{"compound": "Sn8CuAu", "space_group": "C222, No. 21", "system": "-1% uniaxial strain along [010]", "method": "DFT-PBE", "calculated E_gap [eV]": 0.00}
{"compound": "GeSe", "system": "sheet, +3.2% biaxial strain in its plane", "method": "DFT (LDA)", "calculated E_gap [eV]": 1.08}
{"compound": "wurtzite InAs", "space_group": "P63mc", "method": "DFT-HSE06", "calculated E_gap [eV]": 0.24, "measured": "InAs (wurtzite, P63mc): band gap = 0.44 eV (nanostructure, 300 K, polarized photocurrent spectroscopy)"}
{"compound": "Ga2AlP3", "space_group": "I-4m2", "method": "HSE06@PBE", "calculated E_gap [eV]": 2.27}
{"compound": "C15 yttrium dialuminide", "system": "on the lattice of LuAl2", "method": "WC", "calculated E_gap [eV]": 0.00, "measured": "unstrained YAl2 (Fd-3m): band gap = 0 eV (a metal, no gap)"}
{"compound": "2H-copper scandium oxide", "system": "-3% biaxial strain in the (0001) plane, other dimensions held", "method": "GLLB-SC", "calculated E_gap [eV]": 4.47, "measured": "unstrained CuScO2 (phase not stated): band gap = 3.5 eV"}
{"compound": "YScInN3", "space_group": "P3m1", "system": "+3% biaxial strain in the (0001) plane", "method": "PW91", "calculated E_gap [eV]": 1.23}
{"compound": "InGaPSb", "space_group": "Pmm2, No. 25", "system": "+2% biaxial strain in the (001) plane", "method": "MS2", "calculated E_gap [eV]": 0.00}
{"compound": "K10N3I", "space_group": "P-6m2, No. 187", "method": "optB88-vdW", "calculated E_gap [eV]": 0.00}
{"compound": "GaInY2O6", "space_group": "P-6m2, No. 187", "system": "+1% biaxial strain in the (0001) plane", "method": "PBE0@PBE", "calculated E_gap [eV]": 4.64}
{"compound": "InAuB2C2", "space_group": "P-3m1, No. 164", "system": "at 3 GPa", "method": "DFT-PBEsol", "calculated E_gap [eV]": 0.00}
{"compound": "lanthanum aluminate", "space_group": "P3m1, No. 156", "method": "DFT-r2SCAN", "calculated E_gap [eV]": 2.79, "measured": "LaAlO3 (amorphous): band gap = 5.6 eV"}